Simulation summary

Compound	Space group	Case	experiment	Method	Remark	Result
CdSr2O3	I4/mmm, no. 139	-	-	EV93	-	CBM effective mass 0.38 mₑ
CsBrF2	R-3m	+0.75% biaxial strain in the (0001) plane	-	r2SCAN	-	strain energy per atom 0.240 meV per atom; average in-plane stress (tensile positive) 0.214 GPa
Sr2B2S5	P1, no. 1	-	-	HSE06	-	theoretical band gap 3.72 eV
TaSi4C3Ge2	Cm, no. 8	-	-	r2SCAN	-	lowest ω_opt(Γ) (< 0 if imaginary) 21.52 cm^-1
AgPtSr6	Amm2, no. 38	-	-	LDA	-	mean atomic volume 35.3 Å^3/atom
β-beryllium oxide	-	biaxial ε_∥ = -1.2%, (100) plane	unstrained BeO (P42/mnm): volume = 6.97 Å³/atom (diffraction)	r2SCAN	-	mean atomic volume 7.0 Å^3/atom
SnAu2Ag2	Cm, no. 8	-	-	vdW-DF-cx	doubtful: it includes the strain energy of another functional's geometry	formation energy from the elements -0.07 eV atom⁻¹
Ca4Mg4SeSTe6	Pm	-	-	r²SCAN+D3(BJ)	-	reciprocal of the direction-averaged inverse hole effective mass 0.440 mₑ
ZnNaCs2F6	Fm-3m, no. 225	-	-	HSE06	without LO-TO splitting	highest-frequency Γ mode without LO–TO splitting 423 cm^-1
CoPt3Fe2	C2/m, no. 12	-	-	PET-OMat-S (machine-learned potential)	-	incompressibility 200 GPa
Lu2NBi	P4/nmm, no. 129	in the La2NBi lattice	-	MACE-MPA-0 (machine-learned potential)	-	lowest ω_opt(Γ) (< 0 if imaginary) 31.28 cm^-1
Zn6Se2TeS3	P1, no. 1	-	-	SevenNet-0+D3(BJ) (machine-learned potential)	-	mean atomic volume 21.9 Å^3/atom
TiLuNO2	I2_12_12_1, no. 24	-	-	MACE-MPA-0+D3(BJ) (machine-learned potential)	-	mean atomic volume 11.3 Å^3/atom
Zn5CdS4Te2	P3m1, no. 156	-	-	SCAN	doubtful: it includes the strain energy of another functional's geometry	formation energy from the elements -0.69 eV atom⁻¹
Al2AgNaS2Te2	C2, no. 5	-	-	DD-RSH-CAM	-	theoretical band gap 3.22 eV
SnCd4S5	Imm2, no. 44	-	-	r2SCAN	-	formation energy from the elements -0.67 eV atom⁻¹
tetragonal copper cadmium germanium selenide	-	(001) in-plane biaxial strain of -3.6%, no out-of-plane cell relaxation	-	r2SCAN	-	lowest ω_opt(Γ) (< 0 if imaginary) 34.61 cm^-1
RbCs3Sb2F10	Amm2, no. 38	-	-	evGW@r²SCAN	-	theoretical band gap 8.45 eV
CaSrBaB2O6	Cm, no. 8	-	-	r2SCAN	-	formation energy from the elements -3.10 eV atom⁻¹
BaBO3	P1, no. 1	-	-	r2SCAN	-	formation energy from the elements -2.57 eV atom⁻¹
AlGaB3N5	R3m, no. 160	biaxial ε_∥ = +1.5%, (0001) plane	-	r2SCAN	-	lowest ω_opt(Γ) (< 0 if imaginary) 132.7 cm^-1; ε_∞ (isotropic average) 4.831; long-wavelength index of refraction (isotropic average) 2.198; birefringence (n_e − n_o) -0.035
CdCu2GeS2Se2	C2, no. 5	-	-	optB88-vdW	doubtful: it includes the strain energy of another functional's geometry	formation energy from the elements -0.42 eV atom⁻¹
Ti2NiAl3	P3m1	-	-	PBEsol	-	formation energy from the elements -0.20 eV atom⁻¹
ilmenite-type lithium tantalate	-	-	LiTaO3 (trigonal, R3c): refractive index = 2.176 (at 633 nm)	HSE06+BSE	-	ground-state direct-exciton binding energy 1.275 eV; photon energy of the first optically allowed exciton resonance 4.807 eV; index of refraction at 589 nm (excitons included) 2.092